Computed values

GaFeN<sub>8</sub> (gallium iron nitride) [P-1]; LDA; mean density of states in a window of roughly ±0.4 eV centred on E<sub>F</sub> 0.245 states/eV per atom
intermetallic Sr<sub>2</sub>Sc<sub>2</sub>InGa [Imma]; rev-vdW-DF2; formation energy per atom -0.37 eV atom⁻¹
orthorhombic ruthenium diboride, (010) in-plane biaxial strain of -0.5%; r²SCAN; mean density of states in a window of roughly ±0.2 eV centred on E<sub>F</sub> 0.185 states/eV per atom; ħω_p (directional average) 3.665 eV; ρ<sub>0λ</sub> averaged over transport directions 19.94 10⁻¹⁶ Ω m²; energy difference ΔE with respect to the unstrained lattice 0.899 meV/atom; mean biaxial stress (tension positive) -3.245 GPa
cadmium cyanamide [R-3m], (11-20) in-plane biaxial strain of -0.8%; HSE06+BSE; E<sub>b</sub> (lowest direct exciton) 0.411 eV; real part of the complex refractive index at 589 nm with excitonic effects 2.132
Ba<sub>2</sub>YAsO<sub>6</sub> [Fm-3m]; PBEsol; formation energy per atom -2.68 eV atom⁻¹
YGaN2 [P-4m2], +0.5% uniaxial strain along [100]; HSE06; theoretical VBM–CBM gap 1.59 eV
VS2 [P63/mmc]; revTPSS; mean density of states in a window of roughly ±0.4 eV centred on E<sub>F</sub> 0.490 states/eV per atom; electron spin polarization in an energy window around E<sub>F</sub> -9.08 %; maximum local spin moment 0.763 Bohr magnetons
barium hexafluoroiridate(IV) [R-3m]; SevenNet-l3i5 (machine-learned potential); mean atomic volume 15.5 A^3/atom [measured: BaIrF6 (R-3): volume 14.38 Å³/atom (293 K, diffraction)]